compound; symmetry; case; theory; remark; result; measured
Ge4S3SnTe2; R3m; (0001)-plane biaxial strain: +2.4%; DFT-r2SCAN; -; strain along the (0001) plane normal -3.554 %; -
In4NPAs2; P3m1; at 1 GPa; DFT (LDA); -; DOS within ~0.2 eV of E_F 0.098 states/eV per atom; -
NaNbO6W; P-42_1m; (001) biaxial strain, ε_∥ = +1%, ε_⊥ = 0; DFT-HSE06; -; "calculated smallest direct gap 3.896 eV; energy relative to the unstrained structure 2.305 meV/atom; average in-plane stress (σ_xx + σ_yy)/2 (tensile > 0) 3.331 GPa"; -
CoLi7; Fm-3m; -; DFT-HSE06; not the ground state; "DOS within ~0.2 eV of E_F 0.388 states/eV per atom; spin polarization around the Fermi energy -1.15 %; largest local magnetic moment (spin contribution) 2.073 μ_B"; -
ordered Hf0.5Ti0.5Br3; P-31m; -; r²SCAN+D3(BJ); -; cell volume per atom 29.3 Å³/atom; -
Co3FeGe; Cmcm; P = 6 GPa; PBEsol+DMFT; -; "max. long-lived d moment (PM state) 2.477 μ_B; maximum instantaneous local moment of a d shell 2.700 μ_B"; -
CdPb3Sn2Te6; C2/m; -; MACE-MPA-0 (machine-learned potential); -; K_0 38 GPa; -
ordered Hf2In0.5Ga0.5; Cmmm; -1.2% uniaxial deformation along [010]; DFT (LDA); -; DOS within ~0.2 eV of E_F 0.468 states/eV per atom; -
Zn5S2SeTe2; C2/m; -; DFT-PBEsol; -; DOS within ~0.2 eV of E_F 0.187 states/eV per atom; -
Y6NiGe2; P-62m; -2% biaxial strain in the (10-10) plane; DFT (LDA); -; DOS within ~0.2 eV of E_F 1.343 states/eV per atom; -
GeMoSi3W; P4mm; -; optB88-vdW; -; cell volume per atom 14.3 Å³/atom; -
BaSrCuP2; Cmc21; +1% biaxial strain in the (001) plane; DFT-r2SCAN; -; cell volume per atom 27.4 Å³/atom; -
AsB6NP4; P3m1; -; evGW0@r²SCAN; -; calculated smallest direct gap 1.270 eV; -
AlNaSe4Ti; I-4; -; DFT-PBEsol; -; "lowest zone-center optical phonon frequency (negative if imaginary) 40.25 1/cm; strong optical absorption onset E_onset at 10 μm⁻¹ 1.945 eV; power reflection coefficient at 589 nm 30.80 %; n at 589 nm 3.316; imaginary part of the refractive index at 589 nm 0.733; n at 193 nm 1.860"; -
RbLiCuAs; P21/m; +2% biaxial strain in the (001) plane; evGW0@PBEsol; -; calculated smallest direct gap 1.405 eV; -
Si4TaTiV2; Pmm2; -; PET-OMAD-S (machine-learned potential); "doubtful: it relaxed to a cell whose proportions differ from the given one's by over 8%; without LO-TO splitting"; highest Γ-point phonon frequency 436 1/cm; -
As2Cs4KRb; P-6m2; -; DFT-r2SCAN; -; heat of formation -0.43 eV atom⁻¹; -
Cu2LiSc2; I4/mmm; -; MACE-MPA-0 (machine-learned potential); without LO-TO splitting; highest Γ-point phonon frequency 300 1/cm; -
AgCo8NiPt2; P2/m; +2% uniaxial deformation along [010]; EAM (force field); -; cell volume per atom 12.2 Å³/atom; -
1T-CNb2S2; P-3m1; sheared by +1.5% between the [1-100] and [0001] axes; r²SCAN+D3(BJ); -; "average nearest-neighbour interatomic distance 2.333 Å; minimum first-shell distance around C 2.231 Å; maximum distance from C to its first-shell neighbors 2.234 Å"; -
PbSiP2; P3m1; on the lattice of PbSiAs2; DFT (LDA); -; "DOS within ~0.2 eV of E_F 0.593 states/eV per atom; Fermi-surface average of v_F 4.545 10⁵ m/s"; -
Al2CoO8S; Cmmm; (001)-plane biaxial strain: -1.6%; DFT-PBEsol; -; "DOS within ~0.4 eV of E_F 0.224 states/eV per atom; spin polarization around the Fermi energy -60.32 %; largest local magnetic moment (spin contribution) 0.671 μ_B; average in-plane stress (σ_xx + σ_yy)/2 (tensile > 0) -7.364 GPa"; -
Cd2GeO4; I4/mmm; -; DFT-r2SCAN; doubtful: two programs disagree under PBEsol; strong optical absorption onset E_onset at 10 μm⁻¹ 3.179 eV; -
orthorhombic tridymite (SiO2); C2221; +2% uniaxial strain along [100]; HSEsol; -; calculated smallest direct gap 7.329 eV; unstrained SiO2 (P42/mnm): optical gap = 8.75 eV (single crystal, 290 K, optical absorption threshold)